DFT (r2SCAN) gives Pd1 Sb1 Sc1 [P6$_3$mc, #186] an atomic volume of 20.4 Å^3/atom. r²SCAN+rVV10 gives Fr2 I6 Lu1 Na1 [Fm$\bar{3}$m, #225] an atomic volume of 43.7 Å^3/atom. DFT (r2SCAN) gives Ca1 Cu1 La1 Si3 [Fmmm, #69] an atomic volume of 20.9 Å^3/atom. DFT (r2SCAN) gives Cu1 P1 Se3 [P4$_2$/mnm, #136] an atomic volume of 24.6 Å^3/atom. DFT (r2SCAN) predicts that Ag2 Ba1 O3 [Pmmn, #59] has an atomic volume of 17.1 Å^3/atom. r²SCAN+rVV10 predicts that TbAgTe2 [P-421m] has an atomic volume of 29.3 Å^3/atom. DFT (r2SCAN) gives In6 K1 Zn1 [P4/mmm, #123] an atomic volume of 27.8 Å^3/atom. r²SCAN+rVV10 predicts that C$_2$H$_3$CdCl$_2$N$_3$S [P2$_1$/c, #14] has an atomic volume of 14.3 Å^3/atom. As measured, it has a volume of 14.77 Å³/atom (297 K, diffraction). DFT (r2SCAN) gives Ag1 F6 K1 Na1 [C2, #5] an atomic volume of 17.2 Å^3/atom. DFT (r2SCAN) gives Pd3 W1 [Pmmn, #59] an atomic volume of 14.8 Å^3/atom. DFT (r2SCAN) predicts that Cu2Au5Zn5 [C2/m] has an atomic volume of 15.0 Å^3/atom. DFT (r2SCAN) predicts that Bi2 Pt1 S1 [R$\bar{3}$m, #166] has an atomic volume of 24.0 Å^3/atom. DFT (r2SCAN) predicts that Pt1 Sb1 Tb1 [F$\bar{4}$3m, #216] has an atomic volume of 23.9 Å^3/atom. r²SCAN+rVV10 predicts that Ba2Sb [Pnma] has an atomic volume of 41.5 Å^3/atom. r²SCAN+rVV10 gives La6RhSe3S2 [C2/m] an atomic volume of 27.0 Å^3/atom. DFT (r2SCAN) gives Al1 Co1 Mn1 Rh1 [F$\bar{4}$3m, #216] an atomic volume of 12.9 Å^3/atom. DFT (r2SCAN) gives Pd12 Te3 V1 [P4/mmm, #123] an atomic volume of 16.3 Å^3/atom. r²SCAN+rVV10 predicts that Cl5 K1 Li1 Sc1 [C2/c, #15] has an atomic volume of 25.8 Å^3/atom. DFT (r2SCAN) gives In3 Ir1 Rh1 Ti3 [P$\bar{6}$, #174] an atomic volume of 17.6 Å^3/atom. DFT (r2SCAN) gives Ce5 F1 N4 [C2/m, #12] an atomic volume of 16.6 Å^3/atom. r²SCAN+rVV10 predicts that Ca1 K2 Pb1 Sb2 [Ibam, #72] has an atomic volume of 37.9 Å^3/atom. r²SCAN+U+rVV10 gives Fe2 I8 Pt1 [C2/m, #12] an atomic volume of 38.7 Å^3/atom. DFT (r2SCAN) gives Ga1 Mn1 V1 [I4mm, #107] an atomic volume of 14.2 Å^3/atom. DFT (r2SCAN) predicts that Ge6 Ni7 Sc4 [Im$\bar{3}$m, #229] has an atomic volume of 14.3 Å^3/atom.